First-principles data

HSE06@PBE run on ordered In₀.₂₅Ga₀.₇₅Se₀.₅S₀.₅ (space group No. 156), neutral Se vacancy (V(Se)) (next to 3 In), cell size N_atoms = 32 finished: theoretical widest gap near the Fermi level = 1.187 eV, theoretical gap between filled and empty levels = 1.187 eV
HSE06@PBE run on hexagonal InGaO₃ (space group No. 194) finished: theoretical widest gap near the Fermi level = 3.170 eV, theoretical gap between filled and empty levels = 3.170 eV; vs measured: InGaO3 (β-Ga2O3 type, C2/m): band gap 3.3 eV (approximate)
HSEsol run on CdHgSTe (space group P3m1), under +0.8% of biaxial strain in the (0001) plane (on the ordered crystal's own axes) finished: theoretical widest gap near the Fermi level = 0.207 eV, theoretical gap between filled and empty levels = 0.207 eV
r2SCAN run on CoSbS (space group P213) finished: theoretical widest gap near the Fermi level = 0.781 eV, theoretical gap between filled and empty levels = 0.781 eV; vs measured: CoSbS (Pbca): band gap 0.69 eV (thermal gap from high-temperature resistivity, Arrhenius fit of resistivity)
r2SCAN run on SrTiO₃ (space group No. 74), F on the O site (F(O)) (6-fold site), 8.33% F substitution finished: theoretical widest gap near the Fermi level = 2.477 eV, theoretical gap between filled and empty levels = 0.000 eV; vs measured: undoped SrTiO3 (perovskite): band gap 3.2 eV (approximate value)
PBE0@PBE run on ordered WSSe₀.₅Te₀.₅ (space group No. 156), neutral antisite Se on the Te sublattice (Se(Te)), cell size N_atoms = 24 finished: theoretical widest gap near the Fermi level = 1.716 eV, theoretical gap between filled and empty levels = 1.716 eV
HSE06@PBE run on ZrSn3O8 (space group Immm) finished: theoretical widest gap near the Fermi level = 3.523 eV, theoretical gap between filled and empty levels = 3.523 eV
B3LYP run on antifluorite Rb2S (space group Fm-3m), I substituting for S, 6.25% I (remark: doubtful: the k-mesh, or the interpolation on it, may be too coarse) finished: theoretical widest gap near the Fermi level = 2.550 eV, theoretical gap between filled and empty levels = 0.000 eV, net spin moment of the cell = 0.999 μB, largest spin moment on one atom = 0.006 μB
PBE0 run on WMoS2Se2 (space group P3m1) finished: theoretical widest gap near the Fermi level = 1.458 eV, theoretical gap between filled and empty levels = 1.458 eV; vs measured: WMoS2Se2 (alloy, P63/mmc): optical gap 1.74 eV (nanostructure, UV-Vis absorbance)
PBE+D3(BJ) run on InGa7Se8 (space group P3m1), neutral H interstitial, 48-atom cell finished: theoretical widest gap near the Fermi level = 0.661 eV, theoretical gap between filled and empty levels = 0.000 eV
HSE06@PBE run on ordered NaGa₀.₅Al₀.₅O₂ (space group No. 7), neutral O vacancy (V(O)) (site 4 of 4), cell size N_atoms = 32 finished: theoretical widest gap near the Fermi level = 4.136 eV, theoretical gap between filled and empty levels = 4.136 eV
PBE run on ordered Mg₀.₅Zn₀.₅S₀.₅Se₀.₅ (space group No. 156) finished: theoretical widest gap near the Fermi level = 1.652 eV, theoretical gap between filled and empty levels = 1.652 eV
LDA run on ordered Cd₀.₅Zn₀.₅S (space group No. 36), at a (101̄0) biaxial strain of -2%, indices referred to the ordered structure's axes finished: theoretical widest gap near the Fermi level = 1.456 eV, theoretical gap between filled and empty levels = 1.456 eV
HSE06@PBE run on ordered GaSe₀.₇₅S₀.₂₅ (space group No. 156), neutral Se vacancy (V(Se)) (site 2 of 3), (0001)-oriented, in-plane biaxial strain of -2.4%, supercell size 32 atoms (remark: doubtful: the step to a band edge, which was taken from another method's bands, may not hold here) finished: theoretical widest gap near the Fermi level = 0.930 eV, theoretical gap between filled and empty levels = 0.930 eV
PBE+D3(BJ) run on orthorhombic MgSiN₂ (space group No. 33) finished: theoretical widest gap near the Fermi level = 4.155 eV, theoretical gap between filled and empty levels = 4.155 eV; vs measured: band gap 5.6 eV (X-ray emission and absorption)
PBEsol run on RbCdScN2 (space group Pmm2), K substituting for Rb, 1 in 6 finished: theoretical widest gap near the Fermi level = 0.406 eV, theoretical gap between filled and empty levels = 0.406 eV